First-principles data

Q: What does DFT (LDA) give for ordered PbS0.5Se0.5 (P3m1, no. 156) (remark: without LO-TO splitting)?
A: The highest phonon wavenumber at q = 0 (without LO–TO splitting) is 161 cm-1.

Task: estimate the MACE-MPA-0 (machine-learned potential) result for Sc6TiTe2 (P-62m, no. 189) (remark: without LO-TO splitting).
Answer: highest phonon wavenumber at q = 0 (without LO–TO splitting) 185 cm-1

Task: estimate the DFT-PBEsol result for Tl3NbSe4 (I-43m, no. 217) (remark: without LO-TO splitting).
Answer: highest phonon wavenumber at q = 0 (without LO–TO splitting) 313 cm-1

Task: estimate the PET-OMAD-S (machine-learned potential) result for tetragonal BaTiO3 (+1.5% biaxial strain in the (001) plane, other dimensions held) (remark: without LO-TO splitting).
Answer: highest phonon wavenumber at q = 0 (without LO–TO splitting) 520 cm-1
When unstrained BaTiO3 (P4mm) is measured, the highest zone-centre phonon is 515 cm⁻¹ (single crystal, Raman).

Task: estimate the DFT (LDA) result for antifluorite Mg2Pb (remark: without LO-TO splitting).
Answer: highest phonon wavenumber at q = 0 (without LO–TO splitting) 210 cm-1

Task: estimate the DFT-PBE result for alpha-Bi (remark: without LO-TO splitting).
Answer: highest phonon wavenumber at q = 0 (without LO–TO splitting) 101 cm-1
As measured, Bi (R-3m) has a highest zone-centre phonon of 90 cm⁻¹ (rhombohedral, single crystal, 300 K, Raman scattering).

Q: What does DFT-PBEsol give for TaGe (F-43m) (remark: without LO-TO splitting)?
A: The highest phonon wavenumber at q = 0 (without LO–TO splitting) is 243 cm-1.

Q: What does MACE-MPA-0 (machine-learned potential) give for SrTi2SnO6 (Fm-3m, no. 225) (remark: without LO-TO splitting)?
A: The highest phonon wavenumber at q = 0 (without LO–TO splitting) is 797 cm-1.

Task: estimate the MACE-MPA-0 (machine-learned potential) result for TlInS2-III (P63/mmc, no. 194) (+2% biaxial strain in the (11-20) plane, other dimensions held) (remark: without LO-TO splitting).
Answer: highest phonon wavenumber at q = 0 (without LO–TO splitting) 267 cm-1

Q: What does optB88-vdW give for AgCu2Al (R-3m, no. 166) (remark: without LO-TO splitting)?
A: The highest phonon wavenumber at q = 0 (without LO–TO splitting) is 291 cm-1.

Task: estimate the RPBE+D3 result for rock-salt RbF (Fm-3m, no. 225) (-3% biaxial strain in the (110) plane) (remark: without LO-TO splitting).
Answer: highest phonon wavenumber at q = 0 (without LO–TO splitting) 168 cm-1
Experiment gives unstrained RbF (Fm-3m) a highest zone-centre phonon of 156 cm⁻¹ (far-infrared reflection).

Q: What does DFT-PBE give for a sheet of TaS2 (remark: without LO-TO splitting)?
A: The highest phonon wavenumber at q = 0 (without LO–TO splitting) is 384 cm-1.

Q: What does PET-OMat-S (machine-learned potential) give for Hg4P (R-3m, no. 166) (remark: doubtful: it relaxed to a cell whose proportions differ from the given one's by over 8%; without LO-TO splitting)?
A: The highest phonon wavenumber at q = 0 (without LO–TO splitting) is 96 cm-1.

Task: estimate the SevenNet-l3i5 (machine-learned potential) result for ordered NiGe0.25Si0.75 (P21, no. 4) (remark: without LO-TO splitting).
Answer: highest phonon wavenumber at q = 0 (without LO–TO splitting) 373 cm-1

Task: estimate the DFT-PBEsol result for AlTaO4 (Cmmm, no. 65) (at 3 GPa) (remark: without LO-TO splitting).
Answer: highest phonon wavenumber at q = 0 (without LO–TO splitting) 858 cm-1

Q: What does DFT-PBEsol give for hcp Re (P63/mmc, no. 194) (remark: without LO-TO splitting)?
A: The highest phonon wavenumber at q = 0 (without LO–TO splitting) is 118 cm-1.

Q: What does DFT-PBEsol give for B1 LaP (+2.4% biaxial strain in the (001) plane, other dimensions held) (remark: without LO-TO splitting)?
A: The highest phonon wavenumber at q = 0 (without LO–TO splitting) is 182 cm-1.

Task: estimate the DFT-PBEsol result for ordered In0.5Al0.5Sb (P-4m2, no. 115) (at 2 GPa) (remark: without LO-TO splitting).
Answer: highest phonon wavenumber at q = 0 (without LO–TO splitting) 320 cm-1

Task: estimate the PET-OMAD-S (machine-learned potential) result for Ta4BC (I422) (remark: without LO-TO splitting).
Answer: highest phonon wavenumber at q = 0 (without LO–TO splitting) 574 cm-1

Q: What does DFT-PBEsol give for a freestanding sheet of ordered InTe0.5Se0.5 (-2% uniaxial strain in its plane, at right angles to a shortest lattice vector) (remark: without LO-TO splitting)?
A: The highest phonon wavenumber at q = 0 (without LO–TO splitting) is 215 cm-1.

Task: estimate the DFT-PBE result for 4H-SiC (P63mc, no. 186) (+3.6% biaxial strain in the (0001) plane) (remark: without LO-TO splitting).
Answer: highest phonon wavenumber at q = 0 (without LO–TO splitting) 869 cm-1
As measured, unstrained SiC (3-layer polytype, F-43m) has a highest zone-centre phonon of 795 cm⁻¹ (Raman).

Task: estimate the MEAM (force field) result for TiAl (P-6m2, no. 187) (remark: without LO-TO splitting).
Answer: highest phonon wavenumber at q = 0 (without LO–TO splitting) 434 cm-1

Task: estimate the PET-OMAD-S+D3(BJ) (machine-learned potential) result for LaCuOS (P4/nmm, no. 129) (remark: doubtful: it relaxed to a cell whose proportions differ from the given one's by over 8%; without LO-TO splitting).
Answer: highest phonon wavenumber at q = 0 (without LO–TO splitting) 408 cm-1

Task: estimate the PET-OMAD-S (machine-learned potential) result for Cd5HgS5Se (P3m1, no. 156) (remark: without LO-TO splitting).
Answer: highest phonon wavenumber at q = 0 (without LO–TO splitting) 290 cm-1